First-principles data

Compound  Space group  Case  Theory  Result  observed
CuHfTaTe₅  P2₁/m  -  r2SCAN+rVV10  magnetic moment 0.00 μB/atom  -
CuSiO3  Pmma  -  r2SCAN+U+rVV10  volume 11.2 Å³/atom  CuSiO3 (R-3): volume = 15.50 Å³/atom (diffraction)
BaBi  P6₃/mmc  -  r2SCAN  formation energy -1.09 eV/atom  -
Pd₂SnRuTe₆  P2/m  -  r2SCAN+rVV10  density 8.07 g/cm³; energy above competing phases 27 meV/atom; cohesive energy 3.76 eV/atom; states at Fermi level 0.32 per eV per atom  -
CoBTe₃  C2/m  -  r2SCAN+rVV10  density 7.21 g/cm³; energy above competing phases 227 meV/atom; cohesive energy 3.65 eV/atom; states at Fermi level 0.32 per eV per atom  -
beta-YbBO₃  -  -  r2SCAN  shear modulus 50 GPa; Young's modulus 134 GPa  -
Sc₃RhB₂  Pnma  -  r2SCAN  density 4.53 g/cm³; energy above competing phases 383 meV/atom; cohesive energy 5.42 eV/atom; states at Fermi level 0.50 per eV per atom  -
SrCuIn₅  I4mm  non-spin-polarized  r2SCAN  volume 25.7 Å³/atom  -
VNiSb  P6₃/mmc  -  r2SCAN  volume 15.2 Å³/atom  -
Ti₂TaC  P2₁/m  -  r2SCAN  magnetic moment 0.00 μB/atom  -
CrB-type ZrSi  -  -  r2SCAN  volume 17.6 Å³/atom  volume = 17.49 Å³/atom (diffraction)
SrMg₂O₃  P4₂/mnm  -  r2SCAN  density 3.39 g/cm³; energy above competing phases 172 meV/atom; cohesive energy 5.09 eV/atom  -